Computed values

Crystal	Space group	Case	Method	Calculated band gap [eV]	observed
Cd2SSe	P63mc	-	GGA-PBEsol	0.62	-
BaScZn	P4/mmm	-	HSE	0.00	-
AuGaMgSe₃	Cm	in the unit cell of MgAgGaSe₃	HISS	1.06	-
F₆PbTi	Fm3̄m	uniaxial [001] strain of +3%, laterally clamped	HISS	6.22	-
KTlTeSe4	Cm	-	HLE16	1.16	-
KLiS	P4/nmm	-	GW (G₀W₀@LDA)	4.96	-
AlAsGaSb	R3m	-	HSE	0.48	-
barium calcium tungsten oxide (Ba₂CaWO₆)	C2/m	-1% axial strain in the [001] direction	rev-vdW-DF2	2.84	unstrained Ba2CaWO6 (I4/m): band gap 3.6 eV (powder, diffuse reflectance)
strontium hafnium oxide (SrHfO₃)	Cmcm	-	DD-r2SCANH	6.70	SrHfO3 (cubic perovskite, Pm-3m): band gap 6.1 eV
PtInSn	F-43m	-	LDA (VWN)	0.00	-
Ca₂Se₂SrTe	Cm	-	r²SCAN	2.22	-
CuInSiTe₄	I4̄	-	LDA	0.82	-